r²SCAN predicts that W3Mo5 [Cmm2] has a ΔE$_{f}$ of 0.01 eV/atom. PBE predicts that AgPt$_{2}$ScO$_{4}$ [Immm] (remark: doubtful: it relaxed to a cell whose proportions differ from the given one's by over 8%) has a ΔE$_{f}$ of -0.99 eV/atom. optB88-vdW gives TiTeSe [P3m1] an electronic density of states near the Fermi level (within about 0.2 eV) of 0.361 states/eV per atom and a mean carrier speed at the Fermi energy of 3.088 10⁵ m/s. As measured, Mn3PdN (Pm-3m) has a volume of 12.60 Å³/atom (diffraction). SevenNet-0 (machine-learned potential) predicts that antiperovskite Mn3PdN [Pm-3m] (remark: not the ground state) has a cell volume per atom of 12.2 Å³/atom. PBE gives inverse perovskite Sc$_{3}$AlC a bulk modulus of 101 GPa. r²SCAN predicts that TiTa$_{2}$NbC$_{4}$ [P2/m] has a unit-cell parameter a of 5.434 Å, a b of 3.142 Å, a unit-cell parameter c of 5.440 Å, a calculated density of 10.44 g/cm3, an average distance from each atom to its closest neighbor of 2.213 Å and an interaxial angle β in the conventional cell of 109.4 deg. r²SCAN predicts that Zr3Cu [Pm-3m] has a cell volume per atom of 19.9 Å³/atom. PBEsol predicts that ordered In$_{0.5}$Ga$_{0.5}$AlSe$_{3}$ [Cm] has a calculated density of 5.022 g/cm3, an average distance from each atom to its closest neighbor of 2.447 Å, a unit-cell parameter a of 16.95 Å, a b of 3.838 Å, a unit-cell parameter c of 7.392 Å and an interaxial angle β in the conventional cell of 101.6 deg. PBEsol gives BiIn$_{2}$GaSe$_{6}$ [R3] (strained +5.4% in shear between [11$\bar{2}$0] and [0001]) an electron effective mass of 0.23 m_e. PBEsol gives Mo2PtCo [P3m1] an electronic density of states near the Fermi level (within about 0.2 eV) of 0.986 states/eV per atom, a mean carrier speed at the Fermi energy of 3.325 10⁵ m/s, a spin polarization P close to the Fermi level of -7.49 % and a largest atomic spin magnetic moment of 0.736 μ_B. PET-MAD-S 1.6+D3(BJ) (machine-learned potential) predicts that ordered BaZr$_{0.5}$Ti$_{0.5}$O$_{3}$ [Amm2] (ε$_{biax}$ = +2% in the (100) plane) has a strain energy per atom of 7.667 meV per atom and a mean biaxial stress (tension positive) of 4.173 GPa. PET-OMat-S (machine-learned potential) predicts that Mg3ZnO4 [Pmm2] has a cell volume per atom of 11.5 Å³/atom. PBE predicts that ordered KSnAs$_{0.5}$Sb$_{0.5}$ [P3m1] has a unit-cell parameter a of 4.330 Å, a unit-cell parameter c of 13.05 Å, a calculated density of 4.013 g/cm3, an average distance from each atom to its closest neighbor of 3.060 Å, a shortest Sn–neighbor distance in the first coordination shell of 2.811 Å and a longest Sn–X distance (X = first-shell neighbor) of 2.904 Å. When unstrained CuAlO2 (delafossite, 2H, P63/mmc) is measured, a = 2.863, c = 11.314 Å. When unstrained CuAlO2 (rhombohedral, R-3m) is measured, the density is 5.104 g/cm³ (X-ray). PBE gives 2H-CuAlO2 [P63/mmc] (-1.2% biaxial strain in the (0001) plane) a unit-cell parameter a of 2.847 Å, a unit-cell parameter c of 11.44 Å, a calculated density of 5.067 g/cm3, an average distance from each atom to its closest neighbor of 1.889 Å, a shortest Al–neighbor distance in the first coordination shell of 1.913 Å and a longest Al–X distance (X = first-shell neighbor) of 1.913 Å. PBE gives ordered Cd$_{0.5}$Hg$_{0.25}$Zn$_{0.25}$Te [P3m1] a bulk modulus of 36 GPa. PBE gives HfTaN$_{2}$ [P4/mmm] a calculated density of 14.36 g/cm3, an average distance from each atom to its closest neighbor of 2.237 Å, a unit-cell parameter a of 3.164 Å, a unit-cell parameter c of 4.475 Å and a mean distance d$_{avg}$ of the 6 nearest atoms from the Ta site of 2.237 Å. r²SCAN predicts that C5Si3 [P3m1] (remark: doubtful: it includes the strain energy of another functional's geometry) has a ΔE$_{f}$ of 0.52 eV/atom. PBEsol predicts that SnGeSiN$_{4}$ [Pm] ([100] axis strained uniaxially by -1%) has a cell volume per atom of 12.7 Å³/atom. MACE-MPA-0 (machine-learned potential) predicts that ordered Mg$_{0.125}$Cd$_{0.375}$Zn$_{0.5}$O [P3m1] (ε$_{biax}$ = -2% in the (0001) plane) has a strain energy per atom of 5.492 meV per atom and a mean biaxial stress (tension positive) of -3.204 GPa. LDA predicts that GeSi2C2 [R3m] (-0.8% biaxial strain in the (0001) plane) has an electronic density of states near the Fermi level (within about 0.2 eV) of 0.132 states/eV per atom. Experimentally, Hf0.5Ti0.5O2 (orthorhombic, Pbcn) has a refractive index of 2.08 (film, at 550 nm, as deposited, XPS Hf:Ti 0.48:0.52). r²SCAN gives ordered Hf$_{0.5}$Ti$_{0.5}$O$_{2}$ [Pmc2$_{1}$] (ε$_{biax}$ = -1.5% in the (100) plane) a lowest q = 0 optical phonon frequency ν$_{opt}$ (minus sign if imaginary) of 41.84 cm-1, a mean electronic dielectric constant ε$_{∞}$ of 3.481 and a long-wavelength index of refraction (isotropic average) of 1.866. Experimentally, unstrained ZrN (NaCl type, Fm-3m) has a band gap of 0 eV (a metal, no gap). PBEsol gives zirconium nitride (ZrN) [P6$_{3}$/mmc] (+1% axial strain along [0001] at fixed cross-section) a theoretical E$_{g}$ of 0.00 eV. LDA predicts that ordered Ta$_{0.5}$Nb$_{0.5}$C [P$\bar{6}$m2] (ε$_{biax}$ = -0.8% in the (0001) plane) (remark: without LO-TO splitting) has a highest optical phonon frequency at Γ of 697 cm-1. PBEsol gives InAl$_{2}$As$_{3}$ [C222] ([010] axis strained uniaxially by -1.6%) a theoretical direct band gap of 1.059 eV.